Computed values

formula	space group	system	lab value	method	remark	theoretical lowest direct bandgap [eV]
tetragonal ZrTiO4 (zirconium titanate)	#115	-	ZrTiO4 (alloy, Pbcn): band gap 3.65 eV (diffuse reflectance at room temperature)	HSE06	-	3.971
hexagonal GaN (gallium nitride)	#194	-	GaN (2H, P63mc): band gap 3.39 eV (direct)	GW (G0W0@PBE)	-	2.110
orthorhombic AlGa2N3	#71	+1% uniaxial strain along [001], other dimensions held	AlGa2N3 (alloy, P63mc): band gap 4.09 eV (film, photoluminescence peak)	r2SCAN	-	1.881
trigonal RhLiRb2Br6	#164	-	-	HSE06@PBE	-	2.966
willemite-II silicon nitride	#220	-	Si3N4 (Fd-3m): band gap 4.85 eV (powder, soft X-ray emission and absorption)	HSE06@PBE	-	5.676
rhombohedral ZnSiN2 (zinc silicon nitride)	#160	-	-	PBE0	-	2.566
baddeleyite-type titanium dioxide	#14	at 6 GPa	TiO2 (anatase, I41/amd) at ambient pressure: smallest direct gap 3.5 eV	r2SCAN	-	2.684
rhombohedral ZrGeSi2O8	#160	-	-	HSE06@PBE	-	5.683
rhombohedral TlBiS2 (thallium bismuth sulfide)	#166	-0.75% biaxial strain in the (0001) plane	unstrained TlBiS2 (R-3m): band gap 0.4 eV	WC	doubtful: the gap is so narrow that the bands may be crossed or inverted	0.112
CsRbSnFI5	Imm2	-	-	r2SCAN	-	0.997
trigonal MoW2O9	#164	-1.6% uniaxial strain along [0001]	-	HSE06@PBE	-	2.155
InB7N8	Cmm2	-	-	rev-vdW-DF2	-	2.661
tetragonal TiZrSr3O7	#107	-	-	PBE	-	2.129
zinc-blende SiGe	F-43m	-	-	PBEsol	-	1.575
tetragonal SrTiO3 (strontium titanate)	#99	-	SrTiO3 (cubic perovskite): smallest direct gap 3.75 eV (Γ-Γ)	GW (G0W0@PBEsol)	-	3.974
rhombohedral LiPF6 (lithium hexafluorophosphate)	#148	+3% biaxial strain in the (0001) plane	-	HSE06@PBE	-	9.922